Computed values

Calculations on Cr1 Mo1 O6 (Amm2) (+0.75% biaxial strain in the (001) plane) with r2SCAN meta-GGA yield a lattice constant a of 6.897 Å, a lattice constant b of 5.831 Å, a lattice constant c of 5.665 Å, a density of 3.556 g/cm³, a mean distance to the nearest neighbour of 1.688 Å and a shortest distance from Cr to its first shell of neighbours of 1.592 Å.

With GGA-PBEsol, we obtain for La1 Ru3 Si2 (P6/mmm) a formation energy of -0.6 eV/atom.

With GGA-PBEsol, we obtain for Al2 Ga1 In1 O6 (R3) (-1.6% uniaxial strain along [11-20]) a volume of 10 Å³/atom.

In the lab, unstrained AlN (P63mc) shows a volume of 10.43 Å³/atom (diffraction). With MEAM (force field), we obtain for wurtzite aluminum nitride (P6$_3$mc) (+0.8% biaxial strain in the (11-20) plane) a volume of 11 Å³/atom.

Calculations on As1 In6 P5 (Cm) with GFN1-xTB (tight binding) yield a bulk modulus of 52 GPa.

Calculations on InGa2Al2P5 (R3m) (+3% biaxial strain in the (11-20) plane, other dimensions held) with GGA-PBE yield a hole mass (harmonic mean over directions) of 0.254 m_e, an energy relative to the unstrained cell of 21.55 meV/atom and a mean in-plane stress, positive in tension of 4.836 GPa.

Calculations on HfSb (Pm-3m) (on the lattice of HfPb) with GGA-PBE yield a density of states within about 0.2 eV of the Fermi level of 1.161 states/eV per atom and a mean Fermi velocity of 4.281 10⁵ m/s.

Calculations on S3 Sb4 Te3 (C2/m) (-1% biaxial strain in the (001) plane) with PBE+D3(BJ) yield a volume of 28 Å³/atom.

Calculations on Ge1 S1 Sn1 Te1 (P4/mmm) with GGA-PBE (remark: without LO-TO splitting) yield a highest zone-center phonon frequency of 121 cm-1.

With MACE-MPA-0 (machine-learned potential), we obtain for Co6 Fe1 Pt7 (P4/mmm) (remark: without LO-TO splitting) a highest zone-center phonon frequency of 238 cm-1.

With GGA-PBE, we obtain for Al1 Hf3 N1 (Cmcm) (+2.25% biaxial strain in the (001) plane) a density of states within about 0.2 eV of the Fermi level of 0.490 states/eV per atom, an energy relative to the unstrained cell of 13.86 meV/atom and a mean in-plane stress, positive in tension of 5.731 GPa.

With PET-MAD-S 1.6 (machine-learned potential), we obtain for CdMg5Te6 (C2) a volume of 27 Å³/atom.

With Stillinger-Weber (force field), we obtain for Cd1 S4 Zn3 (P3m1) (+1.6% uniaxial strain along [0001]) an energy relative to the unstrained cell of 1.426 meV/atom and a uniaxial stress, positive in tension of 1.307 GPa.

With PBE+U, we obtain for Mn1 Na1 O8 Ti3 (Cm) a lattice constant a of 12.18 Å, a lattice constant b of 3.849 Å, a lattice constant c of 6.692 Å and a β of the conventional cell of 106.6 °.

Calculations on MnNiP2 (P-3m1) with SevenNet-l3i5 (machine-learned potential) yield a shear modulus (Hill average) of 42.65 GPa, a Young's modulus (Hill average) of 117.6 GPa, an elastic constant C11 of 170.2 GPa, an elastic constant C12 of 134.8 GPa, an elastic constant C13 of 159.4 GPa and an elastic constant C33 of 282.5 GPa.

With GGA-PBE, we obtain for C2 Nb1 Ta1 (P4/mmm) a lowest optical phonon at the zone centre (negative if imaginary) of 178.7 cm⁻¹.

Calculations on Mo3 Te8 W1 (P$\bar{6}$m2) (+1% uniaxial strain along [1-100]) with HSE06@PBE yield a theoretical band gap of 1.1 eV.

Calculations on Ge2ZrTiO6 (P4mm) with MACE-MPA-0 (machine-learned potential) yield a lowest optical phonon at the zone centre (negative if imaginary) of -158.1 cm⁻¹.

With r2SCAN meta-GGA, we obtain for Mg1 Ni2 Zn1 (Fm$\bar{3}$m) a density of states within about 0.2 eV of the Fermi level of 0.569 states/eV per atom and a mean Fermi velocity of 4.496 10⁵ m/s.

With MACE-MPA-0 (machine-learned potential), we obtain for Al1 Bi2 O6 Sc1 (P4/mmm) a shear modulus (Hill average) of 86.76 GPa, a Young's modulus (Hill average) of 220.7 GPa, an elastic constant C11 of 283.3 GPa, an elastic constant C12 of 100.2 GPa, an elastic constant C13 of 100.7 GPa and an elastic constant C33 of 281.9 GPa.

With GGA-PBEsol, we obtain for scandium tantalate (Cmmm) (at 15 GPa) a volume of 11 Å³/atom.

Calculations on W4FeNiB4 (C2/m) (+3% biaxial strain in the (100) plane, other dimensions held) with GGA-PBEsol yield a theoretical band gap of 0.0 eV.

With PBE+U, we obtain for Bi2 Co1 O6 (P1) a volume of 13 Å³/atom.

With r2SCAN meta-GGA, we obtain for Al2 Ni1 Ta1 (I4/mmm) (at 4.5 GPa) a density of states within about 0.2 eV of the Fermi level of 0.742 states/eV per atom and a mean Fermi velocity of 2.878 10⁵ m/s.